Simulation summary

We ran HSE on a sheet of BaSn3O4 (on the lattice of PbSn3O4) (remark: doubtful) and found that its valence band maximum below the vacuum level is 6.1 eV.
We ran r²SCAN on CsCl-type HfRu and found that its second-order elastic constant C44 is 87.58 GPa, its VRH Poisson's ratio is 0.280, its polycrystalline longitudinal sound velocity is 5.086 km/s, its polycrystalline transverse sound velocity is 2.812 km/s and its θD^el is 364.5 K.
We ran PBE+U on Ag2NiCrF7 (space group Imma, #74) and found that its lattice parameter a is 7.476 Å, its cell length b is 10.50 Å and its lattice parameter c is 7.720 Å. As measured, it has a = 7.305, b = 10.285, c = 7.673 Å (powder, on the paper's own axes).
We ran PET-OMAD-S (machine-learned potential) on CuSiO3 (space group Pmn21) (at 2 GPa) and found that its mean atomic volume is 12 Å^3/atom. Measurements on CuSiO3 (R-3) at ambient pressure find a volume of 15.50 Å³/atom (diffraction).
When trimagnesium diphosphide (space group Pn-3m, #224) (+0.75% (111) biaxial strain) is calculated with SevenNet-0 (machine-learned potential), the mean atomic volume is 22 Å^3/atom. Experimentally, unstrained Mg3P2 (Pn-3m) has a volume of 20.75 Å³/atom (diffraction).
When dizinc stannate (space group Pbam, #55) is calculated with r²SCAN, the effective mass of electrons is 0.21 m_0. Experimentally, Zn2SnO4 (Fd-3m) has an electron mass of 0.23 m_e.
We ran vdW-DF2 on FeCo2Ni4Ag (space group Pmm2) and found that its magnetization M is 1.0 Bohr magnetons per atom.
We ran GGA-PBEsol on ordered Mg0.5Zn0.5O (space group Fmm2, #42) and found that its mean atomic volume is 12 Å^3/atom.
We ran GGA-PBEsol on InAlO3 (space group R3c) and found that its directional harmonic mean hole mass ⟨1/mh*⟩⁻¹ is 2.880 m_0.
We ran LDA on CaSrSn2O6 (space group P4/mmm, #123) (at a pressure of 12 GPa) (remark: doubtful) and found that its lattice parameter c is 7.846 Å.
When Ga2AlAs3 (space group Imm2) is calculated with GFN1-xTB (tight binding) (remark: without LO-TO splitting), the highest Γ-point phonon frequency is 325 cm^-1.
When Cu2InAlO4 (space group Imm2, #44) is calculated with GGA-PBE, the distance from aluminum to the furthest atom in its first coordination sphere is 2.007 Å.